crystal	symmetry	method	result	observed
Ni3 Si1	P6<sub>3</sub>/mmc, hexagonal	r2SCAN	G-modulus 79 GPa; Young's modulus 213 GPa	Ni3 Si1 (Pm-3m): Young's modulus = 139.3 GPa
Ca1 F8 Li1 Pa1	Pmmm, orthorhombic	r2SCAN	crystallographic density D<sub>x</sub> 4.69 g/cm³; E<sub>hull</sub> (compound itself excluded from the hull) 53 meV/atom; cohesive energy (E<sub>coh</sub>) 5.45 eV atom⁻¹	-
Ta1 Zn3	Pm-3m, cubic	r2SCAN	crystallographic density D<sub>x</sub> 10.66 g/cm³; E<sub>hull</sub> (compound itself excluded from the hull) 14 meV/atom; cohesive energy (E<sub>coh</sub>) 3.20 eV atom⁻¹; Fermi-level density of states 0.29 per eV per atom	-
Cu3 K3 P2	R-3m, rhombohedral	r2SCAN+rVV10	atomic volume 22.6 A^3/atom	volume = 23.53 Å³/atom (diffraction)